Calculated properties

PtAgCu2 (R-3m) / DFT (PBEsol) / basal-plane ρλ: 7.496 10⁻¹⁶ Ω m² / ρ0 × λ (∥ c): 11.57 10⁻¹⁶ Ω m²
Mg2Y (P6_3/mmc) / DFT (PBE) / ΔHf: -0.09 eV atom⁻¹; vs measured: formation enthalpy = -36.01 kJ/mol, or -0.1244 eV/atom (calorimetry)
MoSi2-type AlAu2 (I4/mmm), pressurized to 4 GPa / EAM (force field) (remark: without LO-TO splitting) / highest-frequency Γ mode without LO–TO splitting: 238 1/cm
ordered W0.5Mo0.5S2, 2D slab, ε_biax = +0.75% in plane / GFN1-xTB (tight binding) (remark: without LO-TO splitting) / highest-frequency Γ mode without LO–TO splitting: 428 1/cm
CdCo2Fe (P4/mmm) / DFT (PBE) / volume per atom: 13.3 Å3/atom
AlB3N3P (Cm) / MACE-MPA-0+D3(BJ) (machine-learned potential) / lowest ω_opt(Γ) (< 0 if imaginary): 89.21 1/cm
Co2RhTa (P4/mmm) / DFT (PBEsol) / volume per atom: 12.5 Å3/atom
Fe3Ge2Mn3 (P-6m2), ε_[0001] = -4.5%, uniaxial / DFT (PBE) / net spin moment: 1.33 Bohr magnetons per atom
Ga2SSeTe, sheet / DFT (PBEsol) (remark: doubtful) / vacuum work function: 5.47 eV
AlB5P6 (Amm2) / PET-OMat-S+D3(BJ) (machine-learned potential) / ΔHf: 0.18 eV atom⁻¹
ordered Hf0.5Zr0.5N (P-6m2), biaxially strained by -1.2% in the (0001) plane / PET-MAD-S 1.6 (machine-learned potential) / lowest ω_opt(Γ) (< 0 if imaginary): 160.1 1/cm
tetragonal CaTiO3 (I4/mcm), -1% uniaxial strain along [110] / DFT (PBE) / calculated lowest direct bandgap: 2.309 eV; vs measured: unstrained CaTiO3 (orthorhombic perovskite, Pnma): smallest direct gap = 3.5 eV (Gamma-Gamma, approximate)
ordered W0.5Mo0.5 (Ama2) / TPSS / average DOS within approximately ±0.2 eV of the Fermi level: 0.411 states/eV per atom
MgO3Sn2 (P4mm) / rev-vdW-DF2 / volume per atom: 18.0 Å3/atom
ordered In0.5Ga0.25Al0.25P (Pmm2) / MACE-MPA-0 (machine-learned potential) / volume per atom: 23.6 Å3/atom
IMgScSe2 (I-4m2), pressurized to 1.5 GPa / DFT (PBEsol) / calculated lowest direct bandgap: 1.758 eV
CrNbO4 (Cmmm) / DFT (PBEsol) / calculated density: 5.437 g/cm^3 / average nearest-neighbor distance ⟨dNN⟩: 1.967 angstrom / a-axis lattice constant: 6.449 angstrom / b-axis lattice constant: 6.547 angstrom / cell parameter along the c axis: 3.022 angstrom / mean distance d_avg of the 6 nearest atoms from the Nb site: 1.988 angstrom
MgO3Ti (P4mm) / DFT-LDA / volume per atom: 11.7 Å3/atom; vs measured: MgO3Ti (R-3): volume = 10.25 Å³/atom (diffraction)
Cl6PRbSn2 (P4/mmm), +2.4% biaxial strain parallel to (100), zero out-of-plane strain / DFT (PBE) / average DOS within approximately ±0.2 eV of the Fermi level: 1.462 states/eV per atom
Co7Ru (Cmm2) / DFT (PBE) / calculated density: 9.482 g/cm^3 / average nearest-neighbor distance ⟨dNN⟩: 2.484 angstrom / a-axis lattice constant: 5.049 angstrom / b-axis lattice constant: 8.147 angstrom / cell parameter along the c axis: 4.374 angstrom / mean distance d_avg of the 12 nearest atoms from the Ru site: 2.524 angstrom
ScInAl2O6 (P-3m1) / DFT (PBEsol) / elastic stiffness constant C13: 143.9 GPa / elastic stiffness constant C33: 314.9 GPa / elastic stiffness constant C44: 124.4 GPa
Co4Fe (C2/m) / WC / average DOS within approximately ±0.2 eV of the Fermi level: 1.015 states/eV per atom / electron spin polarization in an energy window around EF: -60.37 % / largest local spin magnetic moment μ_spin: 2.467 Bohr magnetons
tetradymite-type Sb2SeTe2 (R-3m), +1.6% biaxial strain in the (0001) plane, other dimensions held / HSEsol (remark: doubtful: the step to a band edge, which was taken from another method's bands, may not hold here) / calculated VBM–CBM gap: 0.00 eV; vs measured: unstrained Sb2SeTe2 (R-3m): band gap = 0.34 eV (296 K, optical transmission)
MoN2Zr (Pmm2) / DFT (PBEsol) / average DOS within approximately ±0.2 eV of the Fermi level: 0.112 states/eV per atom